When FeAs2 (Pnnm) is measured, the volume is 15.24 Å³/atom (diffraction).
Task: estimate the PET-MAD-S 1.6 (machine-learned potential) result for loellingite iron diarsenide.
Answer: average volume per atom 15.0 Å3/atom

Task: estimate the PBEsol result for Si₄C₃Ge in Amm2 (uniaxial strain ε = -2% along [001]).
Answer: calculated Eg 0.00 eV

Task: estimate the PBE result for Na₂CoMnO₄ in P3̄m1 (remark: doubtful).
Answer: N(E) within ~0.2 eV of EF 0.533 states/eV per atom, spin polarization near EF 5.65 % and maximum site-projected spin moment 2.741 μ_B

Task: estimate the PBE result for ScYO₃ in P6₃/mmc.
Answer: average volume per atom 14.3 Å3/atom

Q: What does r2SCAN give for GaAl2 in P-3m1 (-2.4% biaxial strain in the (0001) plane)?
A: The calculated Eg is 0.00 eV.

Task: estimate the vdW-DF-C09 result for L10 PtPd ((001) in-plane biaxial strain of -1.5%).
Answer: N(E) within ~0.2 eV of EF 1.811 states/eV per atom, energy difference ΔE with respect to the unstrained lattice 5.931 meV per atom and mean in-plane normal stress in the tension-positive convention -3.714 GPa

Task: estimate the rVV10 result for Hf₃VS₈ in P3̄m1 ((0001) in-plane biaxial strain of +1%).
Answer: strain component in the direction normal to (0001) -0.661 %

Q: What does PBEsol give for ZrSi₄C₃Ge₂ in P3m1?
A: The unit-cell parameter a is 3.059 angstrom, the unit-cell edge length c is 17.36 angstrom, the density ρ is 4.543 g/cm^3 and the mean nearest-neighbour distance is 2.093 angstrom.